Calculations on HfB2 (space group P6/mmm) (in the TiB2 lattice) with DFT-PBEsol (remark: doubtful) yield a Drude plasma energy (along c) of 4.556 eV.

With DFT-r2SCAN, we obtain for IrO2 (space group P42/mnm) (+2.4% biaxial strain in the (001) plane) a volume of 11.0 Å³/atom. Experimentally, unstrained IrO2 (P42/mnm) has a volume of 10.68 Å³/atom (diffraction).

Calculations on B1 NaCl with rSCAN yield an electron effective mass of 0.40 m_e.

Calculations on NiMo (space group Pm-3m) with DFT-PBEsol (remark: doubtful: the cell is unstable against strain in DFT) yield an elastic constant C11 of 118.2 GPa, an elastic constant C12 of 326.2 GPa and an elastic constant C44 of 90.32 GPa.

Calculations on marcasite-type OsP2 (space group Pnnm) with GW (G₀W₀@PBE) yield a calculated band gap of 1.03 eV. As measured, OsP2 (Pnnm) has a band gap of 1.2 eV (powder, 300 K, optical reflectance).

Calculations on L12 ZrIr3 with DFT-PBE yield a lowest optical phonon at the zone centre (negative if imaginary) of 134.3 cm⁻¹.

With DFT-PBE, we obtain for ZrTi2HfN4 (space group P4mm) a formation energy of -1.71 eV/atom.

Calculations on cubic ZnTe with DFT-PBEsol yield a lattice constant a of 6.071 Å, a density of 5.729 g/cm³, a mean distance to the nearest neighbour of 2.629 Å and a mean distance from Zn to its 4 nearest neighbours of 2.629 Å. In experiments on it, a = 6.101 Å (zincblende, 298 K) and the density is 5.641 g/cm³ (sphalerite type, 298 K, X-ray diffraction).